LaV3O9 (space group P63/m, no. 176) was studied in HSE06 hybrid DFT, where its calculated band gap equals 4.5 eV. CuScTi2S6 (space group P1, no. 1) was studied in r2SCAN meta-GGA, where its formation energy equals -1.5 eV per atom. Within r2SCAN meta-GGA, Ti17S18 (space group C2, no. 5) is found to have a shear modulus of 94 GPa and a Young's modulus of 229 GPa. Within an estimate of Ce³⁺'s light (PBEsol ΔSCF and a learned potential's force constants), CaLaAl3S7 (space group P21, no. 4) is found to have an estimated Stokes shift of Ce³⁺ of 0.21 eV and an estimated width of each of Ce³⁺'s two emission bands at 300 K of 177 meV.